First-principles data

| compound | space group | case | theory | result | measured |
|---|---|---|---|---|---|
| NaOCN | R3m, rhombohedral | - | GGA-PBE | calculated density 1.81 g cm⁻³; decomposition energy ΔEd (compound minus competing phases) 9 meV per atom; crystal binding energy relative to isolated atoms 5.29 eV/atom | density = 1.937 g/cm³ (F5_1 type) |
| NaNiF3 | R3c, rhombohedral | - | r2SCAN+U | total magnetic moment per atom 0.00 μB/atom | NaNiF3 (phase not stated): saturation moment per atom = 0.0118 μB (in a saturating field, 77 K, weak ferromagnetic moment of canted antiferromagnet) |
| ZrGeTe | I4/mmm, tetragonal | - | r²SCAN | total magnetic moment per atom 0.00 μB/atom | - |
| CaGaSn | P63/mmc | - | r²SCAN | modulus of elasticity in shear 33.5 GPa; modulus of elasticity 81 GPa | - |
| TiFe4Al8 | I4/mmm | - | r²SCAN | cell volume per atom 13.8 Å³ per atom | - |
| V7O12 | P-1 | - | r2SCAN+U | maximum local magnetic moment 1.50 μB; Js 0.65 T; magnetic energy difference ΔE = E_other − EFM (lowest-energy other order) 7.2 meV per magnetic atom | - |
| Cs2Ag2F9 | I-42m, tetragonal | - | r²SCAN | calculated density 4.30 g cm⁻³; crystal binding energy relative to isolated atoms 2.89 eV/atom | - |
| RbCr(SO4)2 | C2/m, monoclinic | - | r²SCAN | theoretical band gap 2.82 eV | - |
| RbAuSe | Cmcm, orthorhombic | - | r2SCAN+rVV10 | total magnetic moment per atom 0.00 μB/atom | - |
| VSiF6 | P-31c, trigonal | - | r2SCAN+U | theoretical lowest direct bandgap 3.93 eV | - |
| Ca5Mn2AgBi5 | C2, monoclinic | - | r2SCAN+rVV10 | total magnetic moment per atom 0.00 μB/atom | - |
| Li3CaMnN3 | R-3, rhombohedral | j: 0.45, double counting: following, kelvin: 600 | PBEsol+DMFT at 600 K with J = 0.45 eV, paramagnetic | energy gap from paramagnetic DMFT 0.0 eV; largest long-lived local moment of the paramagnet along a single axis from dynamical mean-field theory 0.9 μB; largest equal-time local moment along one axis in DMFT 1.92 μB | Li3CaMnN3 (R-3): band gap = 1.19 eV (powder, diffuse reflectance) |
| montroydite (HgO) | Pnma | - | r2SCAN+rVV10 | calculated density 11.22 g cm⁻³; decomposition energy ΔEd (compound minus competing phases) -417 meV per atom; crystal binding energy relative to isolated atoms 2.24 eV/atom | density = 11.14 g/cm³ (montroydite, orthorhombic), cohesive energy = 401.32 kJ/mol (enthalpy of atomisation at 298.15 K) |
| Na4FeI6F | F-43m | - | r2SCAN+U | formation energy -1.21 eV/atom | - |
| VBr3 | R-3c | - | r2SCAN+U+rVV10 | maximum local magnetic moment 1.92 μB; Js 0.23 T; magnetic energy difference ΔE = E_other − EFM (lowest-energy other order) 13.7 meV per magnetic atom | - |
| CrF2 | I4/mcm, tetragonal | - | r2SCAN+U | theoretical band gap 3.39 eV | - |